Computed values

When Ac2 H4 S1 (R-3m, #166) is calculated with PET-OMat-S+D3(BJ) (machine-learned potential), the elastic stiffness constant C$_{44}$ is 32.53 GPa, the aggregate shear-wave velocity V$_S$ is 2.336 km s⁻¹ and the Debye characteristic temperature from elastic data is 310.9 K. We ran PBEsol on rock-salt SnAs (Fm-3m) (at 2 GPa) and found that its elastic stiffness constant C$_{44}$ is 22.68 GPa, its Hill-averaged Poisson ratio is 0.304, its polycrystalline longitudinal sound velocity is 4.341 km s⁻¹, its aggregate shear-wave velocity V$_S$ is 2.302 km s⁻¹ and its Debye characteristic temperature from elastic data is 270.4 K. Experiment gives SnAs (Fm-3m) at ambient pressure a Debye temperature of 235 K (calorimetric). When As2 Mg1 (I4$_1$22, #98) is calculated with r2SCAN, the elastic stiffness constant C$_{44}$ is 27.08 GPa, the Γ-point frequency of the computational cell's topmost phonon branch is 297.3 1/cm and the Hill-averaged Poisson ratio is 0.294. When NaAuTe (P63mc) is calculated with PBEsol, the elastic stiffness constant C$_{44}$ is 7.03 GPa, the Hill-averaged Poisson ratio is 0.296, the polycrystalline longitudinal sound velocity is 2.551 km s⁻¹, the aggregate shear-wave velocity V$_S$ is 1.374 km s⁻¹ and the Debye characteristic temperature from elastic data is 154.3 K. We ran PBEsol on Fe4 Mo1 Sc1 (F-43m, #216) and found that its elastic stiffness constant C$_{44}$ is 92.47 GPa, its highest spin magnetic moment among all atomic sites is 1.417 Bohr magnetons, its Hill-averaged Poisson ratio is 0.234, its polycrystalline longitudinal sound velocity is 5.398 km s⁻¹, its aggregate shear-wave velocity V$_S$ is 3.181 km s⁻¹ and its Debye characteristic temperature from elastic data is 451.7 K. When Ge3 Hf1 N8 Si2 (R3m, #160) is calculated with PET-OMat-S (machine-learned potential), the elastic stiffness constant C$_{44}$ is 87.44 GPa, the Hill-averaged Poisson ratio is 0.291, the polycrystalline longitudinal sound velocity is 7.601 km s⁻¹, the aggregate shear-wave velocity V$_S$ is 4.125 km s⁻¹ and the Debye characteristic temperature from elastic data is 629.9 K. When C8 Mo2 Si3 Ti3 (P3m1, #156) is calculated with PET-OMAD-S (machine-learned potential), the elastic stiffness constant C$_{44}$ is 37.67 GPa, the Hill-averaged Poisson ratio is 0.344, the polycrystalline longitudinal sound velocity is 7.828 km s⁻¹, the aggregate shear-wave velocity V$_S$ is 3.815 km s⁻¹ and the Debye characteristic temperature from elastic data is 559.4 K. We ran SevenNet-0 (machine-learned potential) on LaY2TiO (P4/mmm) and found that its elastic stiffness constant C$_{44}$ is 20.82 GPa, its Hill-averaged Poisson ratio is 0.346, its polycrystalline longitudinal sound velocity is 4.325 km s⁻¹, its aggregate shear-wave velocity V$_S$ is 2.099 km s⁻¹ and its Debye characteristic temperature from elastic data is 241.3 K. We ran PET-MAD-S 1.6 (machine-learned potential) on Ca2 Cl1 F1 H4 Rb2 (I4/mmm, #139) and found that its elastic stiffness constant C$_{44}$ is 16.82 GPa, its Hill-averaged Poisson ratio is 0.194, its polycrystalline longitudinal sound velocity is 4.786 km s⁻¹, its aggregate shear-wave velocity V$_S$ is 2.949 km s⁻¹ and its Debye characteristic temperature from elastic data is 354.2 K. We ran MACE-MPA-0 (machine-learned potential) on Ba2 Nb1 O4 (I4/mmm, #139) and found that its elastic stiffness constant C$_{44}$ is 39.09 GPa, its Hill-averaged Poisson ratio is 0.268, its polycrystalline longitudinal sound velocity is 4.778 km s⁻¹, its aggregate shear-wave velocity V$_S$ is 2.689 km s⁻¹ and its Debye characteristic temperature from elastic data is 346.5 K. We ran PBEsol on Cd1 Hg2 Mg1 Se4 (P3m1, #156) and found that its elastic stiffness constant C$_{44}$ is 12.06 GPa, its Hill-averaged Poisson ratio is 0.373, its polycrystalline longitudinal sound velocity is 3.293 km s⁻¹, its aggregate shear-wave velocity V$_S$ is 1.483 km s⁻¹ and its Debye characteristic temperature from elastic data is 164.0 K. We ran PET-MAD-S 1.6 (machine-learned potential) on Mo2 Nb1 (P4/nmm, #129) and found that its elastic stiffness constant C$_{44}$ is 55.52 GPa, its Hill-averaged Poisson ratio is 0.303, its polycrystalline longitudinal sound velocity is 5.102 km s⁻¹, its aggregate shear-wave velocity V$_S$ is 2.710 km s⁻¹ and its Debye characteristic temperature from elastic data is 354.1 K. When Cs1 Nb1 S2 (P-6m2, #187) is calculated with PBEsol, the elastic stiffness constant C$_{44}$ is 40.65 GPa, the Hill-averaged Poisson ratio is 0.240, the polycrystalline longitudinal sound velocity is 4.998 km s⁻¹, the aggregate shear-wave velocity V$_S$ is 2.922 km s⁻¹ and the Debye characteristic temperature from elastic data is 346.4 K. When InGa4As5 (I-4m2) is calculated with PET-OMat-S (machine-learned potential), the elastic stiffness constant C$_{44}$ is 42.47 GPa, the Hill-averaged Poisson ratio is 0.253, the Vickers hardness H$_V$ from an empirical formula is 4.989 GPa, the polycrystalline longitudinal sound velocity is 4.419 km s⁻¹, the aggregate shear-wave velocity V$_S$ is 2.542 km s⁻¹ and the Debye characteristic temperature from elastic data is 287.6 K. We ran PET-OMat-S (machine-learned potential) on Nb6Mn4CoPd (I4/mmm) and found that its elastic stiffness constant C$_{44}$ is 49.56 GPa, its Hill-averaged Poisson ratio is 0.373, its polycrystalline longitudinal sound velocity is 5.443 km s⁻¹, its aggregate shear-wave velocity V$_S$ is 2.449 km s⁻¹ and its Debye characteristic temperature from elastic data is 333.6 K. When Ge1 Si1 Sn2 (R3m, #160) is calculated with PBEsol, the elastic stiffness constant C$_{44}$ is 30.62 GPa, the Hill-averaged Poisson ratio is 0.253, the Vickers hardness H$_V$ from an empirical formula is 5.098 GPa, the polycrystalline longitudinal sound velocity is 4.484 km s⁻¹, the aggregate shear-wave velocity V$_S$ is 2.580 km s⁻¹ and the Debye characteristic temperature from elastic data is 282.0 K.